Computed values

| Formula | Symmetry | System | Functional | Remark | Result | experimental value |
|---|---|---|---|---|---|---|
| Ba$_2$IrH$_5$ | I4mm | - | SOGGA | without LO-TO splitting | highest optical phonon frequency at Γ 1923 1/cm | - |
| AuInAg$_2$ | P4mm | - | GGA-PBEsol | - | mean density of states in a window of roughly ±0.2 eV centred on E$_F$ 0.345 states/eV per atom; second-order elastic constant C$_{11}$ 97.01 GPa; second-order elastic constant C$_{12}$ 99.83 GPa; second-order elastic constant C$_{13}$ 97.46 GPa; second-order elastic constant C$_{33}$ 177.4 GPa; second-order elastic constant C$_{44}$ 29.62 GPa | - |
| BaZrF6 | Cmme | - | DD-RSH-CAM | - | theoretical direct gap E$_g$,dir 12.62 eV | - |
| BaPtGa$_3$ | I4mm | - | HSE12s | - | theoretical band-gap energy 0.00 eV | - |
| Sn2OH2 | C2/m | on the lattice of Sn2OF2 | mBEEF | - | theoretical band-gap energy 0.51 eV | - |
| NaZn$_2$AlSe$_3$S | Cm | - | GGA-PBEsol | - | incompressibility 53 GPa | - |
| CuAl$_5$ | P$\bar{6}$2m | - | r²SCAN+rVV10 | - | average volume per atom 15.1 Å³/atom | - |
| gallium sesquiselenide | I4$_1$md | +2.4% biaxial strain parallel to (001), zero out-of-plane strain | DD-RSH-CAM | - | theoretical band-gap energy 3.24 eV | unstrained Ga2Se3 (β, Cc): band gap = 2.04 eV (77 K, indirect, electroabsorption) |
| AlGeP | P3m1 | - | GGA-PBEsol | - | CBM effective mass 0.34 m₀ | - |
| ZnIn4P4S | R3m | - | GGA-PBEsol | - | softest optical mode frequency at q = 0 (negative if unstable) 37.53 1/cm; isotropic average of the lattice thermal conductivity tensor at 300 K 11.32 W m-1 K-1; in-plane (⊥ c) lattice thermal conductivity at 300 K 11.31 W m-1 K-1; mean phonon thermal conductivity κ$_{ph}$ at 300 K, excluding phonon-isotope scattering 11.41 W m-1 K-1 | - |
| cubic ruthenium ditelluride | - | - | GGA-PBEsol | - | mean density of states in a window of roughly ±0.4 eV centred on E$_F$ 0.655 states/eV per atom; Hill shear modulus 83.85 GPa; E$_{Hill}$ 207.7 GPa; second-order elastic constant C$_{11}$ 275.9 GPa; second-order elastic constant C$_{12}$ 60.59 GPa; second-order elastic constant C$_{44}$ 70.89 GPa | - |
| niobia | Pmmn | - | MACE-MPA-0+D3(BJ) (machine-learned potential) | - | average volume per atom 14.5 Å³/atom | Nb2O5 (C2/c): volume = 11.91 Å³/atom (diffraction) |